How well do first-principles methods describe zinc-blende GaN?

Lattice constant a: measured: 4.52 Å (cubic, 300 K) | calculated: r²SCAN-L 4.521 Å; r²SCAN+D4 4.483 Å; GGA-PBE 4.549 Å; HSE06 4.498 Å; AM05 4.502 Å; vdW-DF2 4.638 Å; BEEF-vdW 4.565 Å; GGA-PBEsol 4.497 Å; revTPSS 4.528 Å; LDA 4.459 Å; LAK 4.548 Å; PBE0 4.497 Å; r²SCAN 4.505 Å; B3LYP 4.537 Å
Electron mass: measured: 0.15 m_e (zincblende) | calculated: LDA 0.161 m_e; mBJ 0.217 m_e; HSE06 with spin-orbit coupling where it matters, over all directions 0.2 m_e; RPBE 0.163 m_e; PW91 0.144 m_e; GGA-PBEsol 0.157 m_e; WC 0.155 m_e; r²SCAN 0.173 m_e; GGA-PBE 0.143 m_e; SCAN 0.164 m_e; HSE06 0.195 m_e; PBE+SOC 0.163 m_e; GLLB-SC 0.18 m_e; TASK 0.193 m_e
C11: measured: 285 GPa (4.7 K, picosecond acoustics) | calculated: PET-OMAD-S (machine-learned potential) 260.4 GPa; MACE-MPA-0 (machine-learned potential) 222.1 GPa; vdW-DF-cx 267.1 GPa; PET-OMat-S+D3(BJ) (machine-learned potential) 261.4 GPa; r²SCAN 284.5 GPa; r²SCAN+rVV10 275.5 GPa; LDA 286.4 GPa; SevenNet-l3i5 (machine-learned potential) 241.2 GPa; GGA-PBEsol 270.4 GPa; LAK 229.2 GPa; SevenNet-0 (machine-learned potential) 248.1 GPa; SevenNet-l3i5+D3(BJ) (machine-learned potential) 242.2 GPa; GGA-PBE 252.5 GPa; PBEsol+D3(BJ) 277.1 GPa
Static dielectric constant: measured: 9.3 (zincblende); 9.4 (zincblende, 300 K) | calculated: GGA-PBE 11.03; r²SCAN+D4 9.803; PBEsol+D3(BJ) 10.28; PBE+D3(BJ)-ATM 10.68; PBE+D3(BJ) 10.75; PBEsol+D3(BJ)-ATM 10.32; PW91 10.99; r²SCAN 9.95; PBE+D3 10.65; GGA-PBEsol 10.52; LDA 10.08
Hole mobility at 300 K: measured: 350 cm²/(V s) (zincblende, 300 K); 40 cm²/(V s) (zincblende, 8e+16 carriers per cm³, p-type, highest measured) | calculated: PBEsol on HSE06 bands+SOC 92.67 cm²/(V s)
TO phonon: measured: 558 cm⁻¹ (zincblende, 300 K, Raman scattering); 554 cm⁻¹ (zincblende, Raman) | calculated: LDA 553 cm⁻¹; GGA-PBEsol 537 cm⁻¹; optB86b-vdW 529 cm⁻¹; revTPSS 530 cm⁻¹; vdW-DF-cx 534 cm⁻¹; HSE06 550 cm⁻¹; RPBE 503 cm⁻¹; GGA-PBE 517 cm⁻¹; r²SCAN+D4 554 cm⁻¹; vdW-DF2 485 cm⁻¹; AM05 535 cm⁻¹; PET-OMat, harmonic, on a structure that the potential relaxed and DFT didn't 513 cm⁻¹; PBE0 551 cm⁻¹; r²SCAN 546 cm⁻¹
Band gap: measured: 3.3 eV (zincblende, 0 K); 3.23 eV (zincblende, 298 K); 3.28 eV; 3.3 eV (zincblende, low temperature) | calculated: RPBE+D4 1.87 eV; GGA-PBEsol 1.73 eV; GW (G0W0 from PBEsol) 2.92 eV; r²SCAN 2.13 eV; LDA 1.82 eV; PBE0 3.58 eV; mBJ 2.71 eV; GGA-PBE 1.57 eV; LDA (VWN) 1.74 eV; HSE06 3.00 eV; GW (G0W0 from PBE) 2.60 eV; GW (G0W0 from r²SCAN) 3.32 eV; r²SCAN+D4 2.19 eV; GW (G0W0 from LDA) 3.05 eV